Simulation summary

r2SCAN+rVV10 run on trigonal SnCl3 (P312, No. 149) finished: V/N = 27.0 Å³ per atom
DFT (r2SCAN) run on orthorhombic SrSnS3 (Pnma, No. 62) finished: electron density-of-states effective mass = 1.26 m0, minimum directional electron effective mass = 0.33 m0, electron effective mass in the heaviest direction = 1.53 m0, interband spacing to the next-higher band at the electron band edge = 0.25 eV, density of states effective mass of holes mdh = 3.15 m0, mh* along the lightest direction = 0.68 m0
DFT (r2SCAN) run on cubic BiRhTe (P213, No. 198) finished: V/N = 23.6 Å³ per atom
DFT (r2SCAN) run on triclinic Rb3CrN3 (P-1, No. 2) finished: computed band-gap energy = 0.92 eV
DFT (r2SCAN) run on triclinic Li3BiBrCl5 (P1, No. 1) finished: static εr = 14.8
DFT (r2SCAN) run on SrNiO2 (Cmcm) finished: V/N = 13.8 Å³ per atom; vs measured: volume = 14.34 Å³/atom (diffraction)
r2SCAN+rVV10 run on tetragonal HoAsS4 (I41/acd, No. 142) finished: V/N = 23.2 Å³ per atom
DFT (r2SCAN) run on orthorhombic CaMg4Pd (Pmma, No. 51) finished: V/N = 23.5 Å³ per atom
DFT (r2SCAN) run on FeOCl-type TiNBr finished: minimum energy separation to the next conduction band for states near the CBM = 1.27 eV, smallest energy separation to the next band among states near the valence band maximum = 0.15 eV, r2SCAN-calculated average conduction-band effective mass parallel to the layers = 0.28 m0
DFT (r2SCAN) run on orthorhombic RbLiPdAs2 (Cmcm, No. 63) finished: net magnetization = 0.00 μ_B/atom
hybrid DFT (HSE06) run on WMoS4 (P-6m2) finished: computed band-gap energy = 1.61 eV; vs measured: WMoS4 (alloy, P63/mmc): band gap = 1.4 eV (photoluminescence at ambient conditions)
DFT (r2SCAN) run on hexagonal HgGe6Si12N24 (P-6, No. 174) finished: net magnetization = 0.00 μ_B/atom
hybrid DFT (HSE06) run on tetragonal BaPb2F6 (I4/mmm, No. 139) finished: computed minimum direct band gap = 6.05 eV
DFT (r2SCAN) run on rhombohedral In3O3(BO3) (R3, No. 146) finished: energy separation between the highest and second-highest valence bands at the VBM k-point = 0.00 eV, minimum energy separation to the next conduction band for states near the CBM = 3.70 eV, smallest energy separation to the next band among states near the valence band maximum = 0.00 eV
DFT (r2SCAN) run on rhombohedral ScNbC2 (R-3m, No. 166) finished: net magnetization = 0.00 μ_B/atom
r2SCAN+rVV10 run on monoclinic PtP2I2 (P21/c, No. 14) (remark: without LO-TO splitting) finished: highest-frequency Γ mode without LO–TO splitting = 498 1/cm